Q: What does HSE06@PBE give for SiO2 [#72] (at 8 GPa)?
A: The calculated energy gap is 6.9 eV.
Measurements on SiO2 (P3121) at ambient pressure find a band gap of 8.6 eV (XPS valence edge plus core-level electron energy loss onset).

Task: estimate the r2SCAN result for A15 Zr3Au ((110) in-plane biaxial strain of +2%).
Answer: calculated energy gap 0.0 eV
As measured, unstrained Zr3Au (Pm-3n) has a band gap of 0 eV (a metal, no gap).

Q: What does PBEsol give for Hf2ZrTiO8 [#8] ((010) in-plane biaxial strain of -1%)?
A: The calculated energy gap is 2.9 eV.

Task: estimate the r2SCAN+rVV10 result for TaTi2Se6 [#12].
Answer: calculated energy gap 0.0 eV

Task: estimate the r2SCAN+D3(BJ) result for NbHfS4 [#164].
Answer: calculated energy gap 0.0 eV

Q: What does HSE06 give for In8P3As5 [Pm] (+2% biaxial strain in the (001) plane, other dimensions held)?
A: The calculated energy gap is 0.5 eV.

Q: What does LDA give for GeSi2N4 [#160] (at 16 GPa)?
A: The calculated energy gap is 2.7 eV.

Q: What does LDA give for Ga4As3P [Cm] (-1% biaxial strain in the (001) plane)?
A: The calculated energy gap is 0.7 eV.
As measured, Ga4As3P (alloy, F-43m) has a band gap of 1.72 eV (film, photoluminescence).

Task: estimate the PBE0@PBE result for MgCdHF3 [Cmcm] (at 6 GPa).
Answer: calculated energy gap 7.0 eV

Task: estimate the GW (G0W0 from PBE) result for LiPF6 [#148].
Answer: calculated energy gap 13.0 eV

Task: estimate the HSE06@PBE result for calcite-type NaNO3 (+1.5% biaxial (0001) strain at constant perpendicular cell length).
Answer: calculated energy gap 5.2 eV

Q: What does r2SCANh give for TiSi4C5 [#160] (at 4 GPa)?
A: The calculated energy gap is 1.9 eV.